DFT results

Task: estimate the DFT (r2SCAN) result for tetragonal PdFe [P4/mmm, no. 123].
Answer: maximum atomic magnetic moment μ_max 3.17 μB, μ_0M_s 1.37 T, abs((N_↑ − N_↓)/(N_↑ + N_↓)) at E_F 60 % and FM stabilisation energy against the most favourable competing order 5 meV per magnetic atom
Experimentally, PdFe (L1_0, P4/mmm) has a saturation magnetisation of 1.37 T (298 K). Experimentally, PdFe (alloy, Fm-3m) has an ordered moment of 2.85 μB (for Fe).